Simulation summary

According to r2SCAN, GdY3Cu2O8 in Amm2 (+1% uniaxial strain along [010]) has a largest spin moment on one atom of 6.910 μB, an energy relative to the unstrained cell of 1.412 meV/atom and a uniaxial stress, positive in tension of 3.639 GPa.
At the r2SCAN level, FeCuAl in P4/nmm, #129 (moments alternating up-down-up-down) shows a largest spin moment on one atom of 1.925 μB.
According to SOGGA11, Mg2MnN3 in P-1, #2 has a largest spin moment on one atom of 0.855 μB.
According to PBEsol, PtNi3O6 in R3, #146 (remark: not the ground state) has a largest spin moment on one atom of 1.245 μB.
At the HISS level, monoclinic NiWO4 (remark: not the ground state) shows a largest spin moment on one atom of 1.782 μB. In the lab, it shows an ordered moment of 2.25 μB (single crystal, for Ni, single-crystal neutron diffraction).
At the HSE06 level, VIn2AlO6 in R3, #146 shows a largest spin moment on one atom of 1.857 μB.
At the PBEsol level, CrMg6 in Fm-3m (remark: not the ground state) shows a largest spin moment on one atom of 3.463 μB and a Poisson's ratio (Hill average) of 0.270.
According to HSE06, BaLaMn2S5 in P4/mmm, #123 (ε_biax = +0.75% in the (001) plane) has a largest spin moment on one atom of 4.183 μB.
At the r2SCAN level, LaCrH6 in R-3m shows a largest spin moment on one atom of 2.168 μB.
At the SCAN level, ZnNi2Br6 in P-31m (on the lattice of CdNi2Br6) shows a largest spin moment on one atom of 1.558 μB.
According to r2SCAN, Eu3SnZnTe5 in R3m, #160 (+3% equibiaxial strain in (0001), other strain components zero) has a largest spin moment on one atom of 6.947 μB, an energy relative to the unstrained cell of 15.06 meV/atom and a mean in-plane stress, positive in tension of 2.330 GPa.
At the M06-SX level, K2BaIrO4 in I-4m2, #119 (ε_biax = -2% in the (001) plane) shows a largest spin moment on one atom of 1.834 μB.
At the HSE06 level, SrRuCoO6 in P-31m, #162 shows a largest spin moment on one atom of 1.386 μB.
According to LDA, Cr4PdAlS8 in F-43m, #216 (FM configuration) has a largest spin moment on one atom of 2.453 μB.
According to HSE06, TaFe in Pm-3m, #221 (tetrahedral spin order) has a largest spin moment on one atom of 1.946 μB.
According to LDA, C4H12Br4CuN2 in C2/c has a largest spin moment on one atom of 0.412 μB.